| formula | space group | system | experiment | functional | remark | result |
|---|---|---|---|---|---|---|
| ordered Ta0.5Nb0.5O2 | #65 | - | - | PBE | - | average volume per atom 12.0 Å³/atom |
| ordered Sn0.5Si0.5O2 | #109 | - | - | GW (G0W0 from PBE) | - | calculated lowest direct band-gap energy E_dir 4.716 eV |
| AlPtCu2 | #10 | - | - | EAM (force field) | doubtful: it relaxed to a cell whose proportions differ from the given one's by over 8% | average volume per atom 13.1 Å³/atom |
| MnPtNi2 | #47 | ε = +1% along [001], all other strain components zero | - | PBE | - | electronic DOS in a window of about ±0.2 eV centered on the Fermi energy 1.202 states/eV per atom; Fermi-surface average of vF 2.313 10⁵ m/s; degree of spin polarisation around EF -20.73 %; maximum spin magnetic moment on a single atom 3.533 μB; strain energy per atom 1.204 meV per atom; longitudinal stress in uniaxial tension (+) or compression (−) 2.992 GPa |
| FeZnSSe | #8 | - | - | PBEsol | - | maximum spin magnetic moment on a single atom 3.090 μB |
| LiAlO2 (lithium aluminium oxide) | #166 | - | - | HSE06 | - | calculated lowest direct band-gap energy E_dir 5.511 eV |
| CuAu-ordered Ga0.5Al0.5As | #115 | - | - | LDA | doubtful | total (electronic + ionic) dielectric constant 13.4 |
| ordered In0.125Ga0.75Al0.125N | #8 | -1.5% strain applied along the [100] axis | - | LAK | - | hole eff. mass (directional harmonic avg.) 0.690 m0 |
| BaMnPbBi | #44 | - | - | PBE | - | average volume per atom 33.1 Å³/atom |
| ordered Ge1.5Si1.5N4 | #5 | +2.4% strain applied along the [001] axis | - | PBEsol | - | wavenumber of the lowest-lying optical phonon at the Brillouin zone centre (negative if imaginary) 176.8 1/cm; average electronic part of the relative permittivity 5.261 |
| Li2EuNb2O7 | #63 | - | - | PBE+U | - | formation energy from the elements -3.02 eV/atom |
| CoAg3 | Pmm2 | - | - | PW91 | - | total magnetic moment per atom 0.44 μ_B/atom |
| Nb2WVO8 | C2/m | - | - | PBEsol | not the ground state | electronic DOS in a window of about ±0.4 eV centered on the Fermi energy 0.544 states/eV per atom; degree of spin polarisation around EF 11.12 %; maximum spin magnetic moment on a single atom 1.764 μB |
| TiTaVSi6 | #3 | (001) plane strained biaxially by -3% | - | r2SCAN | - | calculated band gap 0.00 eV |
| Hf2Ti3TaN6 | #8 | - | - | r2SCAN | - | electronic DOS in a window of about ±0.4 eV centered on the Fermi energy 0.369 states/eV per atom |
| SnTe2 (tin ditelluride) | #164 | - | - | SCAN | - | electronic DOS in a window of about ±0.2 eV centered on the Fermi energy 0.503 states/eV per atom; Fermi-surface average of vF 10.15 10⁵ m/s |
| TiCoGe | #189 | (11-20)-plane biaxial strain: +2.4%, cell clamped out of plane | - | PBE | doubtful | strain energy per atom 18.46 meV per atom; average in-plane stress (σxx + σyy)/2 (tensile > 0) 8.413 GPa |
| cubic lanthanum gallium oxide | - | - | LaGaO3 (Pnma): band gap = 4.4 eV | HSE06@PBE | - | calculated lowest direct band-gap energy E_dir 5.273 eV |
| Li2Co2Ta2O9 | #165 | - | - | PBE+U | - | a-axis length 5.016 Å; c-axis length 13.74 Å |
| Hg2MgTe3 | #44 | - | - | PET-OMat-S (machine-learned potential) | - | formation energy from the elements -0.39 eV/atom |
| InBSb2 | #115 | - | - | PBEsol | - | a-axis length 4.057 Å; c-axis length 6.173 Å; mass density 6.032 g cm⁻³; mean NN distance 2.465 Å; distance from indium to the closest atom in its first coordination shell 2.755 Å; largest In–ligand distance in the first coordination shell 2.755 Å |
| TiNbMo4 | #10 | - | - | LAK | - | electronic DOS in a window of about ±0.2 eV centered on the Fermi energy 0.770 states/eV per atom |
| GeGa4Te7 | #164 | - | - | rev-vdW-DF2 | - | formation energy from the elements -0.16 eV/atom |
| hexagonal boron nitride | - | under 1.5 GPa | BN (hexagonal (B12), P63/mmc) at ambient pressure: a = 2.51, c = 6.7 Å; BN (hexagonal, P63/mmc) at ambient pressure: density = 2.27 g/cm³ (theoretical density) | rev-vdW-DF2 | - | a-axis length 2.506 Å; c-axis length 6.326 Å; mass density 2.395 g cm⁻³; mean NN distance 1.447 Å; distance from nitrogen to the closest atom in its first coordination shell 1.447 Å; largest N–ligand distance in the first coordination shell 1.447 Å |